DFT results

DFT (PBE) predicts that hexagonal Ir4GeSi (P-6m2) has a volume of 14.3 Å3/atom. PET-OMat-S (machine-learned potential) predicts that WMoO6 (Pmm2) (-1% biaxial strain in the (010) plane) has a volume of 14.1 Å3/atom. PBE+D3(BJ) predicts that Ga4TeSe2S (P3m1) has a volume of 24.9 Å3/atom. DFT (PBEsol) predicts that Mg4CuSe5 (I4/mmm) has a volume of 19.4 Å3/atom. MACE-MPA-0+D3(BJ) (machine-learned potential) gives Sb4Se3Te3 (Pm) a volume of 30.2 Å3/atom. PET-OMat-S+D3(BJ) (machine-learned potential) predicts that Ta2O5 (Cmmm) (+1.5% uniaxial strain along [001]) has a volume of 14.2 Å3/atom. Measurements on unstrained Ta2O5 (Pmmm) find a volume of 12.73 Å³/atom (diffraction). DFT (PBEsol) predicts that KB3C5 (Amm2) has a volume of 14.1 Å3/atom. MACE-MPA-0 (machine-learned potential) gives Fe2ZrSi2 (I4/mmm) a volume of 14.0 Å3/atom. AM05 predicts that NbN (I41md) has a volume of 10.7 Å3/atom. Experiment gives NbN (Fm-3m) a volume of 10.57 Å³/atom (diffraction). DFT-LDA gives antifluorite Be2C a volume of 6.5 Å3/atom. When it is measured, the volume is 6.77 Å³/atom (diffraction). DFT-LDA gives Sn2GeSe6 (P-31m) (-1.2% biaxial strain in the (0001) plane) a volume of 23.6 Å3/atom. DFT (PBE) gives monoclinic Mn2SeTe (P2/m) a volume of 21.9 Å3/atom. MACE-MPA-0 (machine-learned potential) predicts that trigonal CdZn2O3 (P3m1) ((0001)-plane biaxial strain: -1%) has a volume of 13.7 Å3/atom. GFN1-xTB (tight binding) predicts that GaP has a volume of 22.5 Å3/atom. As measured, GaP (F-43m) has a volume of 20.24 Å³/atom (diffraction). DFT (PBE) gives tetragonal Ni4MnFe3 (I4/mmm) a volume of 11.5 Å3/atom. GFN1-xTB (tight binding) predicts that monoclinic Sn2Si3 (Cm) ((001)-plane biaxial strain: -2%) has a volume of 25.2 Å3/atom. DFT-LDA predicts that Sb2RhCoO6 (P4mm) has a volume of 11.3 Å3/atom. rev-vdW-DF2 gives tetragonal SnGeO2 (P4/nmm) a volume of 16.1 Å3/atom. SCAN predicts that orthorhombic Nb3WO8 (Immm) has a volume of 11.8 Å3/atom. r2SCAN meta-GGA gives tetragonal Pb3ZrTi2O9 (P4/mmm) a volume of 13.0 Å3/atom. DFT (PBEsol) predicts that hexagonal Cu2ScAlO4 (P-6m2) has a volume of 11.3 Å3/atom. r2SCAN+rVV10 predicts that trigonal PdNi6Cu2Sn3 (P-3m1) ((0001)-plane biaxial strain: -1.5%) has a volume of 12.8 Å3/atom. r2SCAN meta-GGA predicts that ScIn2N3 (Cmc21) (-1% uniaxial strain along [001]) has a volume of 15.2 Å3/atom. PET-OMat-S (machine-learned potential) gives orthorhombic ZrNb2N3 (Immm) ((100)-plane biaxial strain: -1.2%) a volume of 11.3 Å3/atom. PET-MAD-S 1.6 (machine-learned potential) predicts that tetragonal Cs2BaSnBr2Cl4 (I4/mmm) has a volume of 40.5 Å3/atom. MACE-MPA-0 (machine-learned potential) gives monoclinic Pt4Pd3NiSi8 (Pm) a volume of 14.7 Å3/atom. MACE-MPA-0+D3(BJ) (machine-learned potential) gives GaB5N4P2 (Amm2) (remark: doubtful: it relaxed to a cell whose proportions differ from the given one's by over 8%) a volume of 12.0 Å3/atom. DFT (PBE) gives B2 CoGa (Pm-3m) a volume of 12.0 Å3/atom. Experimentally, it has a volume of 11.98 Å³/atom (diffraction). DFT (PBE) predicts that CdHgSeTe (R3m) (+1% biaxial strain in the (0001) plane) has a volume of 33.7 Å3/atom. CHGNet 0.3.0 (machine-learned potential) gives orthorhombic PbTiO3 (Amm2) a volume of 13.0 Å3/atom. In the lab, PbTiO3 (P4mm) shows a volume of 12.62 Å³/atom (298 K, diffraction). GFN1-xTB (tight binding) gives tetragonal ZrSi5N8 (I-4) a volume of 11.0 Å3/atom. PET-OMAD-S (machine-learned potential) predicts that Cd2HgS2Se (P3m1) (+1.6% biaxial strain in the (0001) plane) has a volume of 26.5 Å3/atom.